antifluorite K2S
functional: revPBE+D3
a: 7.361 Å
experimental value: a = 7.39 Å (fluorite, X-ray diffraction)

eulytine (Bi4Si3O12)
functional: DFT (PBEsol)
a: 10.281 Å
experimental value: a = 10.287 Å (diffraction)

GdVO4 [I41/amd]
functional: rev-vdW-DF2
a: 7.226 Å
length of lattice vector c: 6.353 Å
experimental value: a = 7.218, c = 6.356 Å (zircon, X-ray powder diffraction)

Na2In2SiS6 [Cc]
functional: DFT (r2SCAN)
a: 12.023 Å
b-axis lattice constant: 7.901 Å
length of lattice vector c: 12.318 Å
lattice parameter β: 108.26 °

AlB2-type UB2
functional: vdW-DF-cx
a: 3.072 Å
length of lattice vector c: 4.004 Å
experimental value: a = 3.131, c = 3.987 Å (AlB2 type)

ceria (CeO2)
functional: revPBE
a: 5.494 Å
experimental value: a = 5.41 Å (fluorite, X-ray diffraction)

RuSe2 [Pa-3]
functional: optB86b-vdW
a: 5.975 Å
experimental value: a = 5.93 Å (C2 (pyrite type), diffraction)

CdIn2S4 [Fd-3m]
functional: LAK
a: 11.040 Å
experimental value: a = 10.797 Å (diffraction)